{"compound": "Hf₂NbVO₈F₂", "space_group": "Cm", "method": "MACE-MPA-0 (machine-learned potential)", "remark": "doubtful: it relaxed to a cell whose proportions differ from the given one's by over 8%", "cell volume per atom [Å³/atom]": 17.6}
{"compound": "Co4Pt4Ni", "space_group": "I4/mmm", "method": "EAM (force field)", "cell volume per atom [Å³/atom]": 12.6}
{"compound": "C₁₄H₁₀N₄O₄", "space_group": "P1̄", "system": "at 0.5 gigapascals", "experiment": "C14H10N4O4 (P-1) at ambient pressure: volume = 10.53 Å³/atom (298 K, diffraction)", "method": "rVV10", "cell volume per atom [Å³/atom]": 9.8}
{"compound": "C₄H₁₀Se", "space_group": "P2₁", "system": "at 3 gigapascals", "method": "r2SCAN+D3(BJ)", "cell volume per atom [Å³/atom]": 7.7}
{"compound": "La7YO12", "space_group": "Pm", "system": "at 12 GPa", "method": "DFT-r2SCAN", "cell volume per atom [Å³/atom]": 14.2}
{"compound": "hcp Ar", "space_group": "P6₃/mmc", "method": "rVV10", "remark": "doubtful: two programs disagree under rVV10", "cell volume per atom [Å³/atom]": 34.7}
{"compound": "montroydite (HgO)", "experiment": "volume = 16.07 Å³/atom (diffraction)", "method": "r2SCAN+D4", "cell volume per atom [Å³/atom]": 16.3}
{"compound": "Cu₅Ni₇", "space_group": "P3m1", "method": "PET-OMat-S (machine-learned potential)", "cell volume per atom [Å³/atom]": 11.2}
{"compound": "Ti₃MoCo₂Si₃", "space_group": "Amm2", "system": "(001)-plane biaxial strain: +1%", "method": "DFT-r2SCAN", "cell volume per atom [Å³/atom]": 13.7}
{"compound": "HfZr₂Ni₄Ge₄", "space_group": "Immm", "method": "DFT-HSE06", "cell volume per atom [Å³/atom]": 14.8}
{"compound": "Se₂S", "space_group": "C2", "method": "PET-MAD-S 1.6+D3(BJ) (machine-learned potential)", "cell volume per atom [Å³/atom]": 27.2}
{"compound": "CrPtNi₆", "space_group": "P4/mmm", "method": "DFT-PBEsol", "cell volume per atom [Å³/atom]": 11.1}
{"compound": "C₂₈H₁₄Cl₂N₄", "space_group": "P1̄", "system": "(001)-plane biaxial strain: +2.25%", "experiment": "unstrained C28H14Cl2N4 (P-1): volume = 11.19 Å³/atom (274 K, diffraction)", "method": "rVV10", "cell volume per atom [Å³/atom]": 10.9}
{"compound": "Sc₄Ni₆SiGe", "space_group": "P3̄m1", "method": "MACE-MPA-0 (machine-learned potential)", "cell volume per atom [Å³/atom]": 14.1}
{"compound": "TiMoSi2C4", "space_group": "P3m1", "method": "DFT-HSE06", "cell volume per atom [Å³/atom]": 11.6}
{"compound": "SiCl₄", "space_group": "C2/c", "method": "HSE06+D3", "remark": "doubtful: two programs disagree under rev-vdW-DF2", "cell volume per atom [Å³/atom]": 31.3}
{"compound": "RuRhCo2Al4", "space_group": "I4/mmm", "system": "-0.75% biaxial strain in the (001) plane", "method": "DFT-HSE06", "cell volume per atom [Å³/atom]": 12.0}
{"compound": "SrAl2As2", "space_group": "R-3m", "method": "vdW-DF3-opt2", "cell volume per atom [Å³/atom]": 24.8}
{"compound": "Cu₂CoAlO₄", "space_group": "P3̄m1", "method": "CHGNet 0.3.0 (machine-learned potential)", "cell volume per atom [Å³/atom]": 10.2}
{"compound": "PrLuSe₃", "space_group": "Cmcm", "experiment": "volume = 25.67 Å³/atom (193 K, diffraction)", "method": "PET-OMat-S (machine-learned potential)", "cell volume per atom [Å³/atom]": 26.5}
{"compound": "Ti₂Ni₃", "space_group": "Cmcm", "method": "SG4", "cell volume per atom [Å³/atom]": 12.4}
{"compound": "ErZrBi", "space_group": "P4/nmm", "system": "at 6 gigapascals", "method": "DFT-PBEsol", "cell volume per atom [Å³/atom]": 24.4}
{"compound": "AuCu₃Sn₄", "space_group": "P3̄m1", "method": "DFT-PBEsol", "cell volume per atom [Å³/atom]": 19.3}
{"compound": "RbKAg₂Cl₆", "space_group": "P1̄", "system": "at 4 gigapascals", "method": "DFT-r2SCAN", "cell volume per atom [Å³/atom]": 23.9}
{"compound": "Hf7Te", "space_group": "Fm-3m", "method": "DFT-PBEsol", "cell volume per atom [Å³/atom]": 21.0}
{"compound": "Mg₂Cd₄Se₅S", "space_group": "P1", "method": "PET-OMat-S (machine-learned potential)", "cell volume per atom [Å³/atom]": 28.2}
{"compound": "tetragonal SrSnO3", "space_group": "I4/mcm", "experiment": "SrSnO3 (Pnma): volume = 13.13 Å³/atom (diffraction)", "method": "rigid-ion Morse (force field)", "cell volume per atom [Å³/atom]": 13.4}
{"compound": "AgAlPbSe₄", "space_group": "I4̄", "method": "DFT-PBEsol", "cell volume per atom [Å³/atom]": 27.0}
{"compound": "Hf₂CAs", "space_group": "P6₃/mmc", "method": "DFT-r2SCAN", "cell volume per atom [Å³/atom]": 15.8}
{"compound": "AgAl3In2Se8", "space_group": "P-4", "method": "PET-OMat-S (machine-learned potential)", "cell volume per atom [Å³/atom]": 27.5}
{"compound": "Co13Fe3", "space_group": "Amm2", "method": "MACE-MPA-0 (machine-learned potential)", "cell volume per atom [Å³/atom]": 11.2}
{"compound": "Sr₄Zn₃Ga", "space_group": "Pmm2", "method": "r2SCAN+SOC", "cell volume per atom [Å³/atom]": 31.2}